rVV10 gives ScSb3Se6 (R3m) a CBM effective mass of 0.27 m0.

r²SCAN+D3(BJ) gives Cu2ZnSiO4 (C2/m) an average volume per atom of 10.2 Å³ per atom.

PBEsol predicts that Mg3PBr3 (Pm) (remark: without LO-TO splitting) has a highest phonon wavenumber at q = 0 (without LO–TO splitting) of 429 cm⁻¹.

optB88-vdW predicts that TaNb2CN2 (Amm2) (remark: doubtful: it includes the strain energy of another functional's geometry) has a ΔH_f of -1.03 eV per atom.

r²SCAN-L predicts that the Hf-Mo-Cr compound Hf2Mo3Cr (R-3m) has a density of states N(E) averaged over approximately E_F ± 0.4 eV of 0.638 states/eV per atom.

PET-MAD-S 1.6 (machine-learned potential) predicts that Rb2Cu2HfS4 (C222) (-1.5% uniaxial strain along [001]) has a lowest optical phonon frequency at Γ (imaginary shown as negative) of 49.98 cm⁻¹.

r²SCAN+rVV10 gives HfMoSe3Te (P3m1) a ΔH_f of -0.81 eV per atom.

r2SCAN predicts that ordered AgZnInTe1.5Se1.5 (P1) (remark: doubtful: the gap is so narrow that the bands may be inverted) has a CBM effective mass of 0.07 m0.

HSE06 gives Zn5S4Te (R3m) (at 1.5 GPa) a cell parameter a of 3.908 Å, a cell length c of 48.04 Å, a density of 4.568 g cm⁻³, a nearest-neighbor distance averaged over all atoms of 2.357 Å, a shortest S–neighbor distance in the first coordination shell of 2.310 Å and a longest S bond length in the first coordination shell of 2.370 Å.

MACE-MPA-0 (machine-learned potential) predicts that In5P2AsN2 (R3m) has a stiffness matrix element C44 of 23.46 GPa, a Poisson's ratio (Voigt–Reuss–Hill average) of 0.328, an empirical Vickers hardness estimate of 4.162 GPa, a longitudinal sound speed in the polycrystalline material of 4.461 km/s, a polycrystalline transverse sound velocity of 2.256 km/s and an elastic-constant Debye temperature T_D of 266.1 K.

PET-MAD-S 1.6 (machine-learned potential) predicts that the Ti-V-Ru compound TiV2Ru (F-43m) (at 6 GPa) has an average volume per atom of 13.5 Å³ per atom.

r2SCAN predicts that BeTe (F-43m) (+2.25% shear strain between [110] and [001]) (remark: without LO-TO splitting) has a highest phonon wavenumber at q = 0 (without LO–TO splitting) of 463 cm⁻¹. When BeTe (F-43m) is measured, the highest zone-centre phonon is 461 cm⁻¹ (film, Raman scattering).

HSE06 gives Cu2MnTiS2Se2 (Fmm2) (remark: not the ground state) a magnetic moment of 0.62 μ_B/atom.

PBEsol+DMFT gives VCr3 (Immm) a long-time d-shell moment in the paramagnet (maximum over sites) of 0.111 μ_B, a maximum short-time (τ = 0) d-shell moment of 1.955 μ_B and a mass enhancement m*/m of 1.229.

LDA predicts that ordered Cs0.5Rb0.5AlS2 (C2) (remark: doubtful: it includes the strain energy of another functional's geometry) has a ΔE_mix vs. C2/c RbAlS2 and C2/c CsAlS2 of -0.351 meV per atom.

r2SCAN predicts that strontium magnesium selenide (SrMgSe2) (R-3m) has a CBM effective mass of 0.41 m0.

r2SCAN gives silver rhodium sulfide (AgRhS2) (P-3m1) (on the lattice of NaRhS2) (remark: without LO-TO splitting) a highest phonon wavenumber at q = 0 (without LO–TO splitting) of 300 cm⁻¹.

PBEsol gives BaHgAsH (P4/nmm) (-1.5% biaxial strain in the (001) plane) (remark: without LO-TO splitting) a highest phonon wavenumber at q = 0 (without LO–TO splitting) of 775 cm⁻¹.

r²SCAN+SOC predicts that MgPtPdSn (F-43m) (on the lattice of MgPtPdAl) has a density of states N(E) averaged over approximately E_F ± 0.2 eV of 0.305 states/eV per atom and a mean Fermi velocity ⟨v_F⟩ of 10.43 10⁵ m/s.

SevenNet-l3i5 (machine-learned potential) predicts that nickel aluminum silicide (Ni2AlSi) (Fm-3m) has a shear modulus (VRH average) of 19.23 GPa, an isotropic Young's modulus in the Voigt–Reuss–Hill (VRH) scheme of 55.93 GPa, a stiffness matrix element C11 of 208.7 GPa, a stiffness matrix element C12 of 201.2 GPa, a stiffness matrix element C44 of 47.68 GPa and a Poisson's ratio (Voigt–Reuss–Hill average) of 0.454.

r2SCAN predicts that B5Bi2As2Sb (R3m) (+2% biaxial strain in the (0001) plane) has an average volume per atom of 17.9 Å³ per atom.

N12 gives silver mercury zirconium telluride (Ag2HgZrTe4) (I-42m) an average volume per atom of 33.4 Å³ per atom.

PBEsol predicts that the Cu-Ag-Al compound Cu3Ag3Al2 (P-62m) (on the lattice of Au3Ag3Al2) has a room-temperature resistivity of 14.5 μΩ cm.

r2SCAN gives ordered Mg0.8Zn0.2Se (R3m) a lowest optical phonon frequency at Γ (imaginary shown as negative) of 34.21 cm⁻¹, an average lattice thermal conductivity at 300 K of 13.86 W/mK, a κ_lat ⊥ c at 300 K of 15.55 W/mK and an average lattice thermal conductivity of the isotopically pure crystal at 300 K of 14.87 W/mK.